Calculated properties

formula & symmetry & system & theory & remark & result & expt. \\
\hline
PtO2 & - & sheet & HSE06@PBE & - & computed smallest direct gap 3.808 eV & - \\
ordered Hf$_{0.5}$Zr$_{0.5}$N & P-6m2 & ε$_{biax}$ = +3% in the (11-20) plane & PET-MAD-S 1.6 (machine-learned potential) & - & energy relative to the unstrained cell 35.13 meV/atom; mean in-plane stress, positive in tension 15.26 GPa & - \\
BiSbTe$_{3}$ & - & nanosheet & TPSS & - & ionization energy 5.16 eV & - \\
NiPtAgAl & P4mm & - & vdW-DF-C09 & doubtful: it includes the strain energy of another functional's geometry & formation energy -0.22 eV per atom & - \\
CdCl2-type NiCl$_{2}$ & R-3m & ε$_{biax}$ = +1% in the (0001) plane & rev-vdW-DF2 & - & largest spin moment on one atom 1.426 μB; energy relative to the unstrained cell 1.105 meV/atom; mean in-plane stress, positive in tension 1.173 GPa & unstrained NiCl2 (R-3m): ordered moment = 2.11 μB (for Ni) \\
V$_{2}$SeO$_{6}$ & P4$_{2}$/mnm & - & r²SCAN & - & largest spin moment on one atom 1.130 μB & - \\
high quartz (SiO$_{2}$) & - & ε$_{biax}$ = -2.4% in the (11-20) plane & non-SCC DFTB (tight binding) & - & volume 12.7 Å³ per atom & unstrained SiO2 (P6222): volume = 13.23 Å³/atom (diffraction) \\
TaNb$_{5}$P$_{6}$ & Imm2 & ε$_{biax}$ = +2.4% in the (010) plane & optB88-vdW & - & computed band gap 0.00 eV & - \\